{"compound": "YSc4InN6", "space_group": "C2", "system": "neutral F interstitial, 36-atom cell, from the pure elements", "method": "PBE", "formation energy [eV]": 0.75}
{"compound": "BaNiS2", "space_group": "P4/nmm", "method": "PBEsol", "lattice constant a [Å]": 4.339, "lattice constant c [Å]": 8.760, "measured": "a = 4.44, c = 8.897 Å (tetragonal layered, edge-sharing NiS5 pyramids, single crystal, single-crystal x-ray diffraction)"}
{"compound": "La2ScAlO6", "space_group": "R-3", "method": "PBE", "remark": "doubtful: the cell is unstable against strain in DFT", "elastic constant C11 [GPa]": 265.2, "elastic constant C12 [GPa]": 151.0, "elastic constant C13 [GPa]": 92.94, "elastic constant C33 [GPa]": 281.4, "elastic constant C44 [GPa]": 17.38}
{"compound": "InAlAsBi(11-20) surface", "space_group": "R3m", "system": "11.2 Å film", "method": "RPBE", "calculated smallest direct gap [eV]": 0.542}
{"compound": "Ga4Al3Sb7", "space_group": "Cm", "system": "neutral V(Sb) center (site 2 of 7), 42-atom cell, from the pure elements", "method": "PBEsol", "remark": "doubtful", "formation energy [eV]": 2.87}
{"compound": "Nb2W2S3Se5", "space_group": "P3m1", "system": "Cl(Se) center (site 3 of 5), 6.67% Cl", "method": "PBE+D3(BJ)", "remark": "doubtful", "density of states within about 0.4 eV of the Fermi level [states/eV per atom]": 0.337}
{"compound": "Ga3PAs2", "space_group": "Imm2", "method": "PBEsol", "lattice constant a [Å]": 3.952, "lattice constant b [Å]": 11.85, "lattice constant c [Å]": 5.579, "density [g/cm³]": 4.959, "mean distance to the nearest neighbour [Å]": 2.388, "shortest distance between two atoms [Å]": 2.356}
{"compound": "Sc2InGaO6", "space_group": "Cm", "system": "neutral Ga(Sc) center (site 2 of 2), 30-atom cell", "method": "PBE0+D3(BJ)-ATM", "calculated widest gap near the Fermi level [eV]": 5.265, "calculated gap between filled and empty levels [eV]": 5.265}